Calculated properties

In the lab, SnO2 (rutile, P42/mnm) shows a band gap of 3.7 eV.
Task: estimate the GW (G₀W₀@PBE) result for SnO2 [P3121].
Answer: calculated direct band gap 3.331 eV

Measurements on unstrained GaN (wurtzite, P63mc) find a band gap of 3.5 eV (300 K).
Task: estimate the GW (G₀W₀@PBE) result for alpha-GaN (-1.5% equibiaxial strain in (0001)).
Answer: calculated direct band gap 3.010 eV

Measurements on unstrained C (diamond, Fd-3m) find a smallest direct gap of 7.02 eV (single crystal, 295 K, type IIb, optical).
Q: What does GW (G₀W₀@PBE) give for lonsdaleite (C) [P63/mmc] (+1.6% biaxial strain in the (0001) plane)?
A: The calculated direct band gap is 6.379 eV.

Task: estimate the vdW-DF-cx result for BaLi2O7Ta2 [I4/mmm] (-1.5% strain applied along the [110] axis).
Answer: calculated direct band gap 2.451 eV

In the lab, unstrained MgO (rock salt, Fm-3m) shows a band gap of 7.83 eV.
Task: estimate the SCAN result for wurtzite MgO [P63mc] (+3% biaxial strain in the (11-20) plane, other dimensions held).
Answer: calculated direct band gap 3.916 eV

Q: What does PBE give for Al2NP [P-6m2]?
A: The calculated direct band gap is 0.868 eV.

Task: estimate the PBEsol result for AlBiO4 [P3121].
Answer: calculated direct band gap 1.205 eV

When O2Zr (tetragonal, P42/nmc) is measured, the smallest direct gap is 5.87 eV (film, nanostructure, 5 nm layers in Al2O3 nanolaminate, Al2O3 absorption subtracted, optical transmission and reflection).
Q: What does HSE06@PBE give for t-O2Zr (-4.5% equibiaxial strain in (100), other strain components zero)?
A: The calculated direct band gap is 6.164 eV.

Q: What does HSE06@PBE give for orthorhombic BaI2 [Pnma]?
A: The calculated direct band gap is 4.418 eV.

Task: estimate the r2SCAN result for Ba3AsPO8 [R3m] (+4.5% uniaxial strain along [0001], other dimensions held).
Answer: calculated direct band gap 5.122 eV

Q: What does PBE give for LaYSc2O6 [P-6m2] (+1% uniaxial strain along [1-100])?
A: The calculated direct band gap is 3.163 eV.

Measurements on BN (hexagonal (layered), P63/mmc) find a smallest direct gap of 6.42 eV (film, 300 K, photocurrent excitation spectroscopy).
Q: What does GW (G₀W₀@PBEsol) give for w-BN (-1.2% strain applied along the [1-100] axis)?
A: The calculated direct band gap is 10.22 eV.

Measurements on MnSe0.5Te0.5 (alloy, P63mc) find a band gap of 2.7 eV (film, UV-visible optical transmission).
Q: What does PBE give for ordered MnSe0.5Te0.5 [P-6m2] (remark: doubtful: the gap is so narrow that the bands may be crossed or inverted)?
A: The calculated direct band gap is 0.553 eV.

Task: estimate the PBE+D3(BJ) result for In2Ga2SSe3 [P3m1] (+4.5% biaxial strain in the (0001) plane, other dimensions held) (remark: doubtful: the gap is so narrow that the bands may be crossed or inverted).
Answer: calculated direct band gap 0.105 eV

Q: What does PBE give for AlCu3Ga2O6 [C2/m]?
A: The calculated direct band gap is 1.153 eV.

Task: estimate the PBE result for CFNaO3Zn [P-6m2].
Answer: calculated direct band gap 2.023 eV

As measured, unstrained W0.5Mo0.5S2 (alloy, P63/mmc) has a smallest direct gap of 1.85 eV (photoluminescence).
Task: estimate the optB88-vdW result for ordered W0.5Mo0.5S2 [P-6m2] (+0.75% equibiaxial strain in (0001)).
Answer: calculated direct band gap 1.386 eV

Q: What does r2SCAN give for La2O7Si2 [P21/m] (+1.5% equibiaxial strain in (001))?
A: The calculated direct band gap is 5.465 eV.

Task: estimate the LDA result for HfPtS4 [C2/m] (on the lattice of TiPtS4) (remark: doubtful: the gap is so narrow that the bands may be crossed or inverted).
Answer: calculated direct band gap 0.447 eV

Q: What does r2SCAN give for a nanosheet of PtTe2 (+0.75% uniaxial strain along the shortest lattice vector)?
A: The calculated direct band gap is 1.248 eV.

Measurements on Mg0.5Zn0.5O (alloy, P63mc) find a band gap of 4.5 eV (film).
Task: estimate the r2SCAN+D3(BJ) result for ordered Mg0.5Zn0.5O [P-4m2] (pressurized to 10 GPa).
Answer: calculated direct band gap 2.769 eV

Q: What does optB86b-vdW give for a nanosheet of ordered In0.5Ga0.5Se (isotropic in-plane strain of -0.75%)?
A: The calculated direct band gap is 1.578 eV.

Q: What does revPBE give for GeHfO6Zn2 [R3] (keeping the Zn2HfSnO6 lattice)?
A: The calculated direct band gap is 2.788 eV.

As measured, unstrained AgCl (Fm-3m) has a smallest direct gap of 5.15 eV (single crystal, direct transition at zone centre).
Task: estimate the HSE06@PBE result for AgCl [F-43m] (+3% [110] uniaxial strain, lateral dimensions fixed).
Answer: calculated direct band gap 2.771 eV